DFT results

formula & symmetry & case & method & result & measured \\
\hline
CoNi3N & Pm-3m & compare: elements & DFT (LDA) & LDA equilibrium volume 9.69 Å^3/atom; E_form calculated within the LDA 0.061 eV atom⁻¹; largest atomic magnetic moment in the local density approximation 1.85 μB & - \\
IrSbTe & P2₁3 & compare: elements & DFT (LDA) & LDA equilibrium volume 21.50 Å^3/atom; E_form calculated within the LDA -0.430 eV atom⁻¹ & - \\
B2 CuSc & - & compare: mixture & DFT (LDA) & LDA equilibrium volume 15.87 Å^3/atom; E_form calculated within the LDA -0.278 eV atom⁻¹ & volume = 17.26 Å³/atom (diffraction) \\
ThGdBaAs₃ & P3m1 & compare: mixture & DFT (LDA) & LDA equilibrium volume 27.90 Å^3/atom; E_form calculated within the LDA -1.364 eV atom⁻¹; largest atomic magnetic moment in the local density approximation 6.91 μB & - \\
AlNaSi₂O₆ jadeite & - & compare: mixture & DFT (LDA) & LDA equilibrium volume 9.81 Å^3/atom; E_form calculated within the LDA -3.110 eV atom⁻¹ & volume = 10.04 Å³/atom (222 K, diffraction), formation enthalpy = -3030.9 kJ/mol (jadeite, 298 K) \\
MgBa₂Li₂CsF₉ & P6₃/mmc & compare: mixture & DFT (LDA) & LDA equilibrium volume 12.66 Å^3/atom; E_form calculated within the LDA -3.649 eV atom⁻¹ & - \\
FeCaF₅ & C2/c & compare: mixture & DFT (LDA) & LDA equilibrium volume 13.70 Å^3/atom; E_form calculated within the LDA -3.044 eV atom⁻¹; largest atomic magnetic moment in the local density approximation 3.76 μB & FeCaF5 (P21/c): volume = 14.11 Å³/atom (diffraction) \\
SnP & P63/mmc & compare: mixture & DFT (LDA) & LDA equilibrium volume 25.42 Å^3/atom; E_form calculated within the LDA 0.079 eV atom⁻¹ & - \\
GaBiO₃ & Cm & compare: mixture & DFT (LDA) & LDA equilibrium volume 12.43 Å^3/atom; E_form calculated within the LDA -1.825 eV atom⁻¹ & - \\
Al₂Tc & I4/mmm & compare: structure & DFT (LDA) & LDA equilibrium volume 13.87 Å^3/atom; E_form calculated within the LDA -0.388 eV atom⁻¹; largest atomic magnetic moment in the local density approximation 0.00 μB & - \\
TcReB₄ & Pmmn & compare: mixture & DFT (LDA) & LDA equilibrium volume 8.77 Å^3/atom; E_form calculated within the LDA -0.472 eV atom⁻¹ & - \\
Fe₅LiO₈ & F4̄3m & compare: structure & DFT (LDA) & LDA equilibrium volume 8.74 Å^3/atom; E_form calculated within the LDA -1.581 eV atom⁻¹; largest atomic magnetic moment in the local density approximation 2.99 μB & Fe5LiO8 (P4332): volume = 10.28 Å³/atom (diffraction) \\
MnCuF₄ & I4/mcm & compare: mixture & DFT (LDA) & LDA equilibrium volume 10.42 Å^3/atom; E_form calculated within the LDA -1.968 eV atom⁻¹; largest atomic magnetic moment in the local density approximation 4.05 μB & - \\
CuSrAs & P6₃/mmc & compare: mixture & DFT (LDA) & LDA equilibrium volume 20.86 Å^3/atom; E_form calculated within the LDA -0.847 eV atom⁻¹ & - \\
CoWP & Pnma & compare: mixture & DFT (LDA) & LDA equilibrium volume 11.62 Å^3/atom; E_form calculated within the LDA -0.602 eV atom⁻¹ & - \\
Cu₂RbBr₃ & Cmcm & compare: mixture & DFT (LDA) & LDA equilibrium volume 25.18 Å^3/atom; E_form calculated within the LDA -0.760 eV atom⁻¹ & - \\
cubic Laves phase Ni₂Ca & - & compare: elements & DFT (LDA) & LDA equilibrium volume 14.06 Å^3/atom; E_form calculated within the LDA -0.238 eV atom⁻¹; largest atomic magnetic moment in the local density approximation 0.00 μB & - \\
Rh2As & Fm-3m & compare: elements & DFT (LDA) & LDA equilibrium volume 14.83 Å^3/atom; E_form calculated within the LDA -0.460 eV atom⁻¹ & - \\
MnCs₃F₅ & P4/mmm & compare: mixture & DFT (LDA) & LDA equilibrium volume 19.50 Å^3/atom; E_form calculated within the LDA -2.733 eV atom⁻¹; largest atomic magnetic moment in the local density approximation 4.02 μB & - \\
ZnPt₃Ti₃Sb₂ & P3m1 & compare: mixture & DFT (LDA) & LDA equilibrium volume 18.42 Å^3/atom; E_form calculated within the LDA -0.710 eV atom⁻¹ & - \\
BaTiO3 & Cmc21 & compare: structure & DFT (LDA) & LDA equilibrium volume 12.96 Å^3/atom; E_form calculated within the LDA -3.457 eV atom⁻¹ & BaTiO3 (P4mm): formation enthalpy = -1660 kJ/mol (298 K, Barin's thermochemical tables); BaTiO3 (R3m): volume = 12.84 Å³/atom (diffraction) \\
LiMnPO₄·6H₂O & R3 & compare: mixture & DFT (LDA) & LDA equilibrium volume 7.64 Å^3/atom; E_form calculated within the LDA -1.546 eV atom⁻¹; largest atomic magnetic moment in the local density approximation 4.11 μB & - \\
Na6Si2O6(O2) & P1 & compare: mixture & DFT (LDA) & LDA equilibrium volume 11.67 Å^3/atom; E_form calculated within the LDA -2.240 eV atom⁻¹ & - \\
InPtY & P6̄2m & compare: mixture & DFT (LDA) & LDA equilibrium volume 20.52 Å^3/atom; E_form calculated within the LDA -1.063 eV atom⁻¹ & - \\